Calculated properties

Calculations on cubic calcium titanate (Pm-3m, No. 221) (at 8 gigapascals) with DFT (PBEsol) yield a cell volume per atom of 10.9 Å^3/atom. Experimentally, CaTiO3 (Pnma) at ambient pressure has a volume of 11.18 Å³/atom (diffraction).

Calculations on Bi3Te2Se (P3m1, No. 156) (biaxially strained by -0.8% in the (0001) plane) with PBE+D3(BJ) yield an a-axis lattice constant of 4.329 angstrom, a lattice constant c of 23.51 angstrom, a volumetric mass density of 8.364 g/cm³, a mean nearest-neighbor separation of 3.032 angstrom, a shortest Te nearest-neighbour distance of 3.052 angstrom and a maximum first-shell Te–neighbour separation r_max of 3.464 angstrom.

Calculations on AlB3N2P2 (P3m1, No. 156) (at 1.5 gigapascals) with GFN1-xTB (tight binding) yield a cell volume per atom of 10.0 Å^3/atom.

With PBE0, we obtain for tetragonal zirconia a calculated band gap of 6.49 eV. As measured, ZrO2 (P42/nmc) has a band gap of 5.8 eV (tetragonal).

Calculations on Tl6VNbO8 (Amm2) (+1.6% biaxial strain in the (001) plane) with PET-OMAD-S (machine-learned potential) yield an elastic strain energy of 1.532 meV atom⁻¹ and an average in-plane stress (tensile positive) of 0.755 GPa.

Calculations on InGa2Bi3 (P3m1, No. 156) (biaxially strained by -0.8% in the (0001) plane) with PBEsol+D3 yield a calculated band gap of 0.00 eV.

With PBE+D3(BJ), we obtain for WS2 (tungsten disulfide) (P63/mmc, No. 194) (ε_[11-20] = +2%, uniaxial) a lattice constant c of 12.11 angstrom, a volumetric mass density of 7.772 g/cm³, a mean nearest-neighbor separation of 2.402 angstrom, a shortest W nearest-neighbour distance of 2.402 angstrom, a maximum first-shell W–neighbour separation r_max of 2.418 angstrom and a mean transverse strain ε_trans of -0.342 %. When unstrained WS2 (2H, P63/mmc) is measured, a = 3.153, c = 12.323 Å. When unstrained WS2 (P63/mmc) is measured, the density is 7.73 g/cm³.

Calculations on In6WO12 (R-3) (+1.5% biaxial strain in the (0001) plane) with HSE06@PBE yield a calculated band gap of 3.59 eV.

With DFT (LDA), we obtain for a two-dimensional (2D) nanosheet of InBr (indium(I) bromide) an ionisation energy of 5.03 eV.

Calculations on TlGaBiI (P63mc, No. 186) with PET-OMAD-S (machine-learned potential) yield a bulk modulus B_0 of 27 GPa.

With SCAN, we obtain for Pb3SnSeTe3 (P4/mmm, No. 123) an E_f of -0.39 eV atom⁻¹.

Calculations on LuNi4P2 (P42/mnm, No. 136) (biaxially strained by -0.75% in the (100) plane) with DFT (PBEsol) yield an electronic density of states near the Fermi level (within about 0.4 eV) of 0.666 states/eV per atom, an elastic strain energy of 1.299 meV atom⁻¹ and an average in-plane stress (tensile positive) of -2.270 GPa.